Heusler Pd2ZrIn was studied in vdW-DF2, where its formation enthalpy equals -0.59 eV per atom.

Within optB88-vdW, lithium trihydrogen selenite (Pc) is found to have an average volume per atom of 10.8 Å³/atom. Measurements on it find a volume of 10.77 Å³/atom (diffraction).

Within AM05, TbPO4 (I41/amd) is found to have an average volume per atom of 12.1 Å³/atom. When it is measured, the volume is 12.19 Å³/atom (diffraction).

barium manganese trioxide (P63mc) (structure from r2SCAN with a Hubbard U correction) was studied in r2SCAN+U with independent particles and r2SCAN+U's gap, where its ion-clamped dielectric constant equals 5.31.